Computed values

cubic Rb3CsBr4 (space group No. 221) / LDA / cell volume per atom: 38.8 A^3/atom
CrB-type PbBa / PBE / cell volume per atom: 42.5 A^3/atom
ScYAlN3 (space group P3m1) / PW91 / cell volume per atom: 11.5 A^3/atom
ZrSiC2 (space group R3m) / SevenNet-l3i5 (machine-learned potential) / cell volume per atom: 13.9 A^3/atom
hexagonal MoSiC2 (space group No. 186) / r2SCAN / cell volume per atom: 11.6 A^3/atom
trigonal AlBaGeH (space group No. 156), at a pressure of 8 GPa / MS2 / cell volume per atom: 18.7 A^3/atom; vs experiment: AlBaGeH (P3m1) at ambient pressure: volume 21.32 Å³/atom (300 K, diffraction)
rock-salt potassium fluoride / PBE / cell volume per atom: 19.8 A^3/atom; vs experiment: volume 19.11 Å³/atom (diffraction)
C15 YIr2 (space group Fd-3m) / PBE / cell volume per atom: 18.1 A^3/atom; vs experiment: volume 17.75 Å³/atom (diffraction)